First-principles data

Sn substituting for S (site 3 of 3) in HfS3 (P21/m) (1 in 24) was studied in r2SCAN+D3(BJ), where its length of lattice vector a equals 5.284 Å, its b-axis lattice constant equals 3.533 Å, its cell length c equals 8.898 Å, its average nearest-neighbor distance at the 4-coordinate dopant site equals 2.593 Å and its volume change per atom equals 0.766 %.
Within HSE, GaCuBr4 (#82) is found to have a length of lattice vector a of 6.085 Å and a cell length c of 10.55 Å.
BiInAu (#156) was studied in GGA-PBEsol, where its length of lattice vector a equals 4.685 Å, its cell length c equals 12.20 Å, its density ρ equals 11.18 g/cm³, its average nearest-neighbor distance equals 2.864 Å and its minimum nearest-neighbour distance equals 2.786 Å.
Within r²SCAN, a Ta_Sn center in SnLa2CaO6 (#148) (1 of 4 replaced) is found to have a length of lattice vector a of 5.976 Å, a cell length c of 14.04 Å, an average nearest-neighbor distance at the 6-coordinate dopant site of 2.046 Å and a volume change per atom of -0.502 %.
Within GGA-PBEsol, Fe2Pd3Ni (C2/m) is found to have a length of lattice vector a of 8.231 Å, a b-axis lattice constant of 3.772 Å, a cell length c of 5.260 Å, a density ρ of 10.39 g/cm³, an average nearest-neighbor distance of 2.606 Å and a ∠(a, c) of the conventional cell of 106.6 deg.
Within r²SCAN, a Sn_Nb center in barium ferroniobate (Ba2FeNbO6) (#225) (1 of 4 replaced) (remark: not the ground state) is found to have a length of lattice vector a of 8.107 Å, an average nearest-neighbor distance at the 6-coordinate dopant site of 2.086 Å and a volume change per atom of -0.234 %.
An Au_Pt center (8-fold site) in Pt3HfY2Si4 (#115) (1 of 9 replaced) was studied in r²SCAN, where its length of lattice vector a equals 4.158 Å, its cell length c equals 10.51 Å, its average nearest-neighbor distance at the 8-coordinate dopant site equals 2.816 Å and its volume change per atom equals 0.657 %.
A P_O center (site 1 of 3) in dicesium carbonate (Cs2CO3) (#14) (1 of 12 replaced) was studied in GGA-PBEsol, where its length of lattice vector a equals 6.192 Å, its b-axis lattice constant equals 10.43 Å, its cell length c equals 8.249 Å, its mean dopant–nearest-neighbour distance equals 1.800 Å and its volume change per atom equals 5.461 %.
Sn2Sb2Se5 (#164) was studied in r2SCAN+rVV10, where its length of lattice vector a equals 4.109 Å and its cell length c equals 16.64 Å.
Zr3HfS7Se (#156) was studied in r2SCAN+D3(BJ), where its length of lattice vector a equals 3.670 Å and its cell length c equals 23.55 Å.
Within r²SCAN, In4La3Mg2 (#12) is found to have a length of lattice vector a of 11.78 Å, a b-axis lattice constant of 4.979 Å, a cell length c of 9.541 Å, a density ρ of 5.930 g/cm³, an average nearest-neighbor distance of 3.039 Å and a ∠(a, c) of the conventional cell of 112.3 deg.
MnSr2Si2O7 melilite was studied in HSE, where its length of lattice vector a equals 8.141 Å and its cell length c equals 5.175 Å. In the lab, it shows a = 8.132, c = 5.159 Å (293 K, diffraction).
Within r²SCAN, Al4CuNi2 (#38) is found to have a length of lattice vector a of 2.952 Å, a b-axis lattice constant of 2.749 Å, a cell length c of 22.61 Å, a density ρ of 5.227 g/cm³, an average nearest-neighbor distance of 2.490 Å and a minimum nearest-neighbour distance of 2.457 Å.
Co2FeGe2 (#51) was studied in r²SCAN, where its length of lattice vector a equals 4.972 Å, its b-axis lattice constant equals 3.790 Å and its cell length c equals 6.719 Å.
A C_N center (next to 1 Hf and 5 Ti) in Ti5HfN4 (#2) (1 of 12 replaced) was studied in r²SCAN, where its length of lattice vector a equals 3.062 Å, its b-axis lattice constant equals 6.135 Å, its cell length c equals 6.703 Å, its average nearest-neighbor distance at the 6-coordinate dopant site equals 2.117 Å and its volume change per atom equals 0.521 %.
Au substituting for Ir (site 1 of 2) in Ru3Ir2 (P-6m2) (6.25% Au) was studied in r²SCAN, where its length of lattice vector a equals 2.721 Å, its cell length c equals 21.60 Å, its average nearest-neighbor distance at the 12-coordinate dopant site equals 2.730 Å and its volume change per atom equals 0.549 %.